TaNbN2 in Imm2, +0.8% biaxial strain in the (001) plane by DFT (PBEsol) → longest Nb–X distance (X = first-shell neighbor) 2.232 Å, strain perpendicular to the (001) plane -0.466 %
BiCuSbCl in R3m, at 1 GPa by DFT (PBE) → cell length a 4.069 Å, lattice constant c 25.45 Å, crystallographic density Dx 5.866 g cm⁻³, mean nearest-neighbour distance 2.581 Å
Pb3Si5C4 in P3m1, at 12 GPa by DFT (PBEsol) → electronic density of states near the Fermi level (within about 0.4 eV) 0.200 states/eV per atom
LaYAl2O6 in Imm2 by WC (remark: doubtful) → harmonic average of the effective mass of holes over crystal directions 1.017 m0
betaII-VLi3O4, biaxially strained by +1.5% in the (001) plane by DFT (PBEsol) → total (electronic + ionic) dielectric constant 7.0; vs measured: unstrained VLi3O4 (Pmn21): static permittivity 6.65 (powder, microwave dielectric measurement)
CdF2 in P4_2/mnm, biaxially strained by -2.4% in the (001) plane by DFT (PBEsol) → strain perpendicular to the (001) plane 2.472 %
M'-YTaO4 in P2/c, started as Pc by hybrid DFT (HSE06) → calculated energy band gap 5.60 eV; vs measured: band gap 5.1 eV (powder, absorption edge and luminescence excitation)
MgCu3S3Se in Pm by DFT (PBE) → electronic density of states near the Fermi level (within about 0.2 eV) 0.781 states/eV per atom
Sn2SSe3 in P-6m2, on the lattice of W2SSe3 by r2SCAN+D3(BJ) → mean nearest-neighbour distance 2.668 Å, mean distance between the tin site and the 6 closest atoms 2.669 Å
Zr2SrBaO6 in Fm-3m by DFT (PBE) → effective mass of electrons 0.47 m0
AlScO3 in R32 by DFT (r2SCAN) → calculated energy band gap 4.98 eV
TaLiTeO6 in Imma by r2SCAN+D3(BJ)-ATM → calculated Eg^dir 3.739 eV